KSr2O6I (No. 148), (11-20)-plane biaxial strain: -1.5% by DD-RSH-CAM => calculated band gap E_g 7.16 eV
ScAlN2 (R3m) by GLLB-SC (remark: doubtful) => hole effective mass (harmonic mean over directions) 2.293 m_0
ZrW2O8 (P-3m1) by rVV10 (remark: doubtful: it relaxed to a cell whose proportions differ from the given one's by over 8%) => electron effective mass 0.82 m_0
Hf3CN2 (No. 189) by DFT (PBEsol) (remark: doubtful) => basal-plane resistivity due to electron-phonon scattering at 300 K 85.90 μΩ·cm, e-ph resistivity at 300 K (I ∥ c) 53.08 μΩ·cm, λ 1.348, 300 K electron mean free path 1.421 nm
CaGaAlSe2S2 (No. 4) by r2SCAN meta-GGA => V/N 24.5 Å³ per atom
MgZnSSe (R3m), at 1 GPa by r2SCAN meta-GGA => V/N 22.4 Å³ per atom
Sc2InAlN4 (No. 156) by LDA+SOC => lowest zone-centre optic mode frequency (negative when imaginary) 85.78 1/cm
Cd2HgZnS4 (No. 25) by WC => V/N 23.6 Å³ per atom
Ag3AlGa2O6 (C2/m) by CHGNet 0.3.0 (machine-learned potential) => V/N 12.2 Å³ per atom
SiO2 (No. 9), (010) biaxial strain, ε_∥ = +1.6%, ε_⊥ = 0 by HSE06 hybrid DFT => calculated lowest direct bandgap 7.435 eV [experiment: unstrained SiO2 (P42/mnm): optical gap = 8.75 eV (single crystal, 290 K, optical absorption threshold)]
TaP (No. 109) by SG4 => lowest zone-centre optic mode frequency (negative when imaginary) 145.3 1/cm
Pb7SnS8 (No. 123) by PET-OMat-S (machine-learned potential) (remark: without LO-TO splitting) => top zone-centre optical mode 210 1/cm